Formula & Space group & measured & Theory & Remark & Result \\
\hline
orthorhombic BaAu & Pnma, #62 & - & r²SCAN & - & energy of formation -0.79 eV per atom \\
K2SiF6 & P-3m1 & K2SiF6 (Fm-3m): optical gap 9.6 eV (powder, 7.3 K, exciton peak in synchrotron VUV luminescence excitation spectrum) & HSE & - & calculated least direct gap 10.04 eV \\
hexagonal SrRh2Cu3 & P6/mmm, #191 & - & r²SCAN & - & volume 16.2 Å³ per atom \\
rhombohedral EuTeS3 & R3c, #161 & - & r2SCAN+rVV10 & - & density 4.49 g/cm³; energy above competing phases 102 meV/atom; cohesive energy 3.77 eV/atom \\
tetragonal Ba2TaO3N & I4mm, #107 & - & r²SCAN & - & calculated least direct gap 2.09 eV \\
orthorhombic ferric oxychloride & Pmn21, #31 & - & r2SCAN+U & - & largest altermagnetic splitting 0.04 eV; mean altermagnetic splitting 0.007 eV; lead of the best altermagnetic order over the best other 0.3 meV per magnetic atom \\
monoclinic Li2CuO2(O2) & C2/m, #12 & - & GGA-PBE & - & density 3.46 g/cm³; energy above competing phases 36 meV/atom; cohesive energy 3.77 eV/atom; states at Fermi level 0.20 per eV per atom \\
trigonal Tl2LuYO4 & P3m1, #156 & - & r²SCAN & - & electronic permittivity by r2SCAN 6.23 \\
Rb2NaPdF6 & I4/mmm & - & r²SCAN & the magnetic order is undecided & net moment 0.00 μB per atom \\
cubic KBaBiWO6 & F-43m, #216 & - & r²SCAN & - & volume 15.3 Å³ per atom \\
cubic sodium tantalum oxide & Im-3, #204 & NaTaO3 (Pnma): band gap 3.91 eV & r²SCAN & - & calculated least direct gap 3.17 eV \\
IrTe2 & Pa-3 & - & r2SCAN+rVV10 & - & energy of formation -0.26 eV per atom \\
CsNiCrF6 & Imma & - & r²SCAN & - & calculated least direct gap 2.66 eV \\
tetragonal CaMn2As2 & I4/mmm, #139 & - & r2SCAN+rVV10 & - & largest atomic moment 3.78 μB; magnetisation 0.00 T; lead of parallel spins over the best other order -380 meV per magnetic atom \\
rhombohedral Ti3Zn2B5 & R-3m, #166 & - & GGA-PBE & - & density 5.18 g/cm³; cohesive energy 5.74 eV/atom; states at Fermi level 0.25 per eV per atom \\
rhombohedral Sb3AsTe3 & R3m, #160 & - & PET-MAD, harmonic (on a structure that the potential relaxed and DFT didn't) & - & lowest optical phonon at Γ (negative if imaginary) by a learned potential 9 cm⁻¹; highest phonon at Γ without the LO shift by a learned potential 172 cm⁻¹; lowest phonon among the waves that double the cell (negative if imaginary) by a learned potential 8 cm⁻¹; most imaginary phonon (negative, or 0 if there is none) by a learned potential 0 cm⁻¹; top of the phonon spectrum by a learned potential 173 cm⁻¹; mean phonon frequency by a learned potential 90 cm⁻¹ \\
orthorhombic Rb2Te2 & Immm, #71 & - & r2SCAN+rVV10 & - & density 3.88 g/cm³; energy above competing phases 79 meV/atom; cohesive energy 2.62 eV/atom \\
hexagonal Yb5Ge3 & P63/mcm, #193 & - & r²SCAN & - & energy of formation -0.77 eV per atom \\
tetragonal Ni9Ga7 & I4/mmm, #139 & - & r²SCAN & - & energy of formation -0.36 eV per atom \\
triclinic MgF2·5H2O & P-1, #2 & - & r2SCAN+D3 & - & volume 7.8 Å³ per atom \\
tetragonal K2ZnTiO4 & I-4, #82 & - & r2SCANh & - & volume 15.8 Å³ per atom \\
Fe4Ni5Si3 & Imm2 & - & r²SCAN & - & largest atomic moment 2.96 μB; magnetisation 1.08 T; size of the spin polarisation at Fermi level 30 %; lead of parallel spins over the best other order 9 meV per magnetic atom \\
trigonal MnSiTeO6 & P-31c, #163 & - & r2SCAN+U+rVV10 & - & volume 10.7 Å³ per atom \\
orthorhombic AgCa2SbSe4 & Cmmm, #65 & - & HSE & - & calculated least direct gap 1.74 eV \\
Cs2TlCuF6 & C2/m & - & r²SCAN & - & density 5.78 g/cm³; energy above competing phases 34 meV/atom; cohesive energy 3.63 eV/atom \\
monoclinic Nd4N2S3 & C2/m, #12 & - & GGA-PBE & - & energy of formation -1.81 eV per atom \\
LiPdS & P4/nmm & - & r²SCAN & - & volume 15.6 Å³ per atom \\
monoclinic Mo7B2C3 & C2/m, #12 & - & r²SCAN & - & density 8.84 g/cm³; energy above competing phases 54 meV/atom; cohesive energy 6.43 eV/atom; states at Fermi level 0.48 per eV per atom \\
tetragonal RbNa2BN2 & I4/mmm, #139 & - & r²SCAN & - & energy of formation -0.65 eV per atom \\
orthorhombic RbPdCrF6 & Imma, #74 & - & r2SCAN+U fit to orders, Monte Carlo & - & Curie temperature by the fit to orders 52 K \\
zincblende strontia & - & SrO (NaCl type, Fm-3m): smallest direct gap 5.79 eV (single crystal, 2 K, direct gap at X point) & HSE & - & calculated least direct gap 4.74 eV \\
tetragonal Fe3Ir4Al & P4/mmm, #123 & - & r²SCAN & - & density 14.87 g/cm³; energy above competing phases 10 meV/atom; cohesive energy 6.17 eV/atom; states at Fermi level 0.24 per eV per atom \\